Computed values

Compound & Symmetry & System & Theory & Result & measured \\
\hline
Be2Ir & I4/mmm & - & r²SCAN & D_calc 11.58 g cm⁻³; atomization energy per atom 5.47 eV per atom; total DOS at the Fermi energy 0.187 per eV per atom & - \\
Be2C2Zr & P-3m1 & spin-orbit: if heavy & r²SCAN & r2SCAN resistivity of a square wire of width 8 nm at 300 K, including any spin-orbit correction 86.1 μΩ-cm & - \\
Ag2BeSnTe4 & I-4 & - & HSE06+D3 & calculated E_g 1.2 eV & - \\
SrRh2Al4Si2 & P4/mmm & - & r²SCAN & cell volume per atom 17 Å³/atom & - \\
InNb6Si & Pm-3 & - & r²SCAN & bulk modulus K 173 GPa & - \\
BiRbSn & Pnma & - & r²SCAN & total magnetic moment per atom 0.0 μ_B/atom & - \\
Mg2Si (magnesium silicide) & R-3 & - & r²SCAN & shear elastic modulus 19 GPa; E 37 GPa & Mg2Si (Fm-3m): shear modulus 47.6 GPa (single crystal, isotropic average of measured single-crystal elastic constants), Young's modulus 117.7 GPa \\
Al2H2MgN9Ti5 & R3m & - & r²SCAN & largest atomic magnetic moment 0.12 Bohr magnetons; magnetisation μ_0M 0.03 T; unsigned degree of spin polarisation at E_F 23 % & - \\